According to TM, the Ba-Pt-Ga compound BaPtGa$_3$ (I4mm) has an atomic volume of 21 Å³ per atom.
At the PET-OMat-S (machine-learned potential) level, ScCuS2 (R-3m) shows an atomic volume of 22 Å³ per atom. When ScCuS2 (P3m1) is measured, the volume is 18.40 Å³/atom (diffraction).
At the PET-MAD-S 1.6 (machine-learned potential) level, ScCu$_3$Ga$_2$O$_6$ (scandium copper gallium oxide) (P$\bar{3}$m1) shows an atomic volume of 12 Å³ per atom.
According to GGA-PBEsol, SrRuCdH6 (Cm) (remark: doubtful: it relaxed to a cell whose proportions differ from the given one's by over 8%) has an atomic volume of 11 Å³ per atom.
According to OFR2, the Hf-Ni-Au compound HfNi$_4$Au (F$\bar{4}$3m) has an atomic volume of 13 Å³ per atom.
At the optB88-vdW level, ordered TiPtS$_{1.5}$Se$_{2.5}$ (Pm) (+0.75% uniaxial strain along [001]) shows an atomic volume of 22 Å³ per atom.
According to MACE-MPA-0 (machine-learned potential), the Ta-Ir-Au compound TaIr$_2$Au (Immm) has an atomic volume of 16 Å³ per atom.
At the PET-OMAD-S (machine-learned potential) level, SnSi$_2$ (tin silicide) (I$\bar{4}$m2) shows an atomic volume of 24 Å³ per atom.
According to GGA-PBEsol, ordered Ga$_{0.5}$Al$_{0.5}$BP$_2$ (Pm) has an atomic volume of 16 Å³ per atom.
According to rVV10, CaCrBr5Cl (P1) has an atomic volume of 28 Å³ per atom.
According to MS0, PbSnO$_3$ (lead tin oxide) (R$\bar{3}$) (at 3 GPa) has an atomic volume of 16 Å³ per atom. As measured, PbSnO3 (Fd-3m) at ambient pressure has a volume of 15.39 Å³/atom (diffraction).
According to r2SCAN meta-GGA, alpha-PbO2-type SnO$_2$ has an atomic volume of 12 Å³ per atom. Experiment gives SnO2 (P42/mnm) a volume of 11.97 Å³/atom (diffraction).
According to HSE06 hybrid DFT, PdNiO$_2$ (palladium nickel oxide) (R$\bar{3}$m) has an atomic volume of 11 Å³ per atom.
According to r²SCAN+D4, Zn$_2$SiO$_4$-III has an atomic volume of 12 Å³ per atom. Measurements on Zn2SiO4 (R-3) find a volume of 12.42 Å³/atom (diffraction).
At the vdW-DF2 level, w-AlN (-1.6% biaxial strain in the (11-20) plane) shows an atomic volume of 11 Å³ per atom. When unstrained AlN (P63mc) is measured, the volume is 10.43 Å³/atom (diffraction).
According to DFT-LDA, AgSb (silver antimonide) (Fm$\bar{3}$m) has an atomic volume of 22 Å³ per atom.
According to DFT-LDA, InGaAlAs$_3$ (indium gallium aluminum arsenide) (P3m1) has an atomic volume of 24 Å³ per atom.
At the HSE12 level, PbZnCuAgSe$_4$ (I$\bar{4}$) shows an atomic volume of 26 Å³ per atom.
At the BEEF-vdW level, Au$_2$CdI$_4$ (gold cadmium iodide) (I$\bar{4}$2m) shows an atomic volume of 40 Å³ per atom.
According to PET-OMat-S (machine-learned potential), BaSiN$_2$ (I$\bar{4}$2d) (+0.8% biaxial strain in the (110) plane) has an atomic volume of 15 Å³ per atom. In experiments on unstrained BaSiN2 (Cmce), the volume is 15.09 Å³/atom (150 K, diffraction).
At the PET-OMAD-S (machine-learned potential) level, Pd$_2$La$_2$GeAs (P$\bar{6}$m2) (at 1 GPa) shows an atomic volume of 22 Å³ per atom.
At the r2SCAN meta-GGA level, BeGePAs (I2$_1$2$_1$2$_1$) shows an atomic volume of 19 Å³ per atom.
According to PBEsol+D3(BJ), HgTe (mercury telluride) (P4$_2$/mnm) (+1.5% biaxial strain in the (001) plane) has an atomic volume of 36 Å³ per atom. As measured, unstrained HgTe (F-43m) has a volume of 33.85 Å³/atom (diffraction).
According to GGA-PBEsol, RbYS$_2$ (rubidium yttrium sulfide) (R3m) has an atomic volume of 27 Å³ per atom. As measured, RbYS2 (R-3m) has a volume of 26.95 Å³/atom (302 K, diffraction).